Benchmark for CaH12O6Br2 (P321)

### Lattice constant a
| source | value | notes |
|---|---|---|
| DFT-PBEsol | 8.002 Å | calculated |
| measured | 8.164 Å | single crystal, X-ray diffraction |

### Density
| source | value | notes |
|---|---|---|
| r2SCAN+D3 | 2.32 g/cm³ | calculated |
| r2SCAN+rVV10 | 2.33 g/cm³ | calculated |
| DFT-PBEsol | 2.333 g/cm³ | calculated |
| measured | 2.3 g/cm³ | hexagonal |
| measured | 2.29 g/cm³ | 298 K |
| measured | 2228 kg/m³, or 2.228 g/cm³ | - |
| measured | 2.295 g/cm³ | hexagonal, 298 K |

### Lattice constant c
| source | value | notes |
|---|---|---|
| DFT-PBEsol | 3.921 Å | calculated |
| measured | 3.98 Å | J1_3 type |
| measured | 4.016 Å | diffraction |

### Volume
| source | value | notes |
|---|---|---|
| MACE-MPA-0 (machine-learned potential) | 11.35 Å³/atom | calculated |
| DFT-PBEsol | 10.35 Å³/atom | calculated |
| vdW-DF-cx | 10.18 Å³/atom | calculated |
| r2SCAN+D3 | 10.49 Å³/atom | calculated |
| LAK | 10.57 Å³/atom | calculated |
| r2SCAN+rVV10 | 10.44 Å³/atom | calculated |
| SevenNet-l3i5 (machine-learned potential) | 11.22 Å³/atom | calculated |
| measured | 11.04 Å³/atom | diffraction |

### Formation energy
| source | value | notes |
|---|---|---|
| r2SCAN+rVV10 | -1.276 eV/atom | calculated |
| SevenNet-l3i5 (machine-learned potential) | -1.186 eV/atom | calculated |
| r2SCAN+D3 | -1.273 eV/atom | calculated |
| DFT-PBEsol | -1.28 eV/atom | calculated |
| measured | -599 kcal/mol for CaBr2(H2O)6, or -1.237 eV/atom | formation enthalpy, 298 K |
| measured | -597.2 kcal/mol for CaBr2(H2O)6, or -1.233 eV/atom | formation enthalpy, 298 K |